Formula  Symmetry  Case  experiment  Method  Remark  Result
trigonal Ta₂SnS₂Se₄  P3m1  -  -  MS0  doubtful: it includes the strain energy of another functional's geometry  enthalpy of formation -0.54 eV atom⁻¹
monoclinic BiAsSb₂S₃Te₃  Pm  -  -  MN12-SX  -  computed energy gap 0.42 eV
triclinic AgGaSO  P1  ordering with P1 symmetry, 60% of pairs unlike  -  B1WC  doubtful: a label or description may not fit the structure that was computed  strong-absorption onset (α = 10 μm⁻¹) 3.529 eV; reflectivity at 589 nm 18.11 %; refractive index at 589 nm 2.481; extinction coefficient at 589 nm 0.014; refractive index at 193 nm 2.355; extinction coefficient at 193 nm 1.140
hexagonal Pb₃Si₃N₈  P-6  -1.6% equibiaxial strain in (0001)  -  MS1  -  E_strain 6.265 meV atom⁻¹; ⟨σ∥⟩ (tension positive) -4.019 GPa
ScAuIn  P-62m  -  -  DFT (LDA)  doubtful: it includes the strain energy of another functional's geometry  enthalpy of formation -0.72 eV atom⁻¹
rhombohedral InB₄NP₄  R3m  -  -  DFT (LDA)  -  N(E) within ~0.2 eV of EF 0.134 states/eV per atom
NbMo3S7Se  Cm  -  -  r²SCAN+D3(BJ)  -  enthalpy of formation -1.08 eV atom⁻¹
orthorhombic Zr₃Ir₂PdGaAl₂  Amm2  -  -  DFT-PBEsol  -  enthalpy of formation -0.89 eV atom⁻¹
trigonal CoPt  P-3m1  -  CoPt (P4/mmm): saturation moment per atom = 1.2 μB (magnetization)  DFT-r2SCAN  -  net magnetic moment μ 1.15 μB per atom
HfNb2P  Cmcm  at 5 GPa  -  BEEF-vdW  -  N(E) within ~0.2 eV of EF 0.460 states/eV per atom
monoclinic MoPt₂Se₅Te  Cm  uniaxial strain ε = +1.5% along [010]  -  r²SCAN+rVV10  -  atomic volume 23.3 Å3/atom
rhombohedral Co₄Pd₃  R-3m  -  -  DFT-r2SCAN  -  net magnetic moment μ 1.24 μB per atom